{"compound": "LiBO2", "space_group": "P21/c", "method": "vdW-DF-cx", "lattice constant a [Å]": 5.922, "lattice constant b [Å]": 4.382, "lattice constant c [Å]": 6.386, "cell angle β [degrees]": 116.15, "expt.": "a = 5.853, b = 4.346 Å (monoclinic, infinite BO2 chains, single crystal, P2_1/c setting, single-crystal XRD, on the paper's own axes)"}
{"compound": "chalcopyrite silver aluminum sulfide", "space_group": "#122", "method": "DFT-PBEsol", "lattice constant a [Å]": 5.629, "lattice constant c [Å]": 10.454, "expt.": "a = 5.72, c = 10.13 Å (chalcopyrite)"}
{"compound": "FeSi-type osmium monosilicide", "space_group": "#198", "method": "revTPSS", "lattice constant a [Å]": 4.728, "expt.": "a = 4.729 Å (cubic FeSi type, 300 K)"}
{"compound": "α-lithium zinc phosphate", "method": "PBE0", "lattice constant a [Å]": 17.313, "lattice constant b [Å]": 9.781, "lattice constant c [Å]": 17.205, "cell angle β [degrees]": 111.00}